formula & space group & case & experimental value & functional & volume [Å³ per atom] \\
\hline
CuPt$_8$ & I4/mmm & - & - & GFN1-xTB (tight binding) & 16.9 \\
Al$_4$AsGa$_2$P$_5$ & Cm & - & - & r²SCAN & 20.8 \\
MoZn & I4/mmm & -2% (100) biaxial strain & - & PET-OMAD-S (machine-learned potential) & 14.2 \\
BiO$_3$Y & P-3m1 & - & - & PBEsol & 14.2 \\
H$_6$Rb$_2$Si & Fm-3m & - & - & HSE06 & 15.0 \\
monoclinic Br$_4$C & C2/c & P = 6 GPa & Br4C (C2/c) at ambient pressure: volume = 31.88 Å³/atom (diffraction) & rVV10 & 22.8 \\
SiZr$_2$ & I4/mcm & uniaxial strain ∥ [110]: -1.2% & unstrained SiZr2 (I4/mcm): volume = 19.29 Å³/atom (diffraction) & r²SCAN & 19.3 \\
Ga2Al2NAs3 & Cm & - & - & GFN1-xTB (tight binding) & 19.7 \\
PRu & Pnma & - & - & r²SCAN & 13.5 \\
Sr2AlNbO6 & Fm-3m & +0.75% biaxial strain in the (111) plane & - & r²SCAN & 11.9 \\
Ca2Pd6Ga & C2/m & +1% uniaxial strain along [100] & - & r²SCAN & 18.1 \\
NS$_3$Sn & R-3 & uniaxial strain ∥ [11-20]: -1.2% & - & rev-vdW-DF2 & 19.9 \\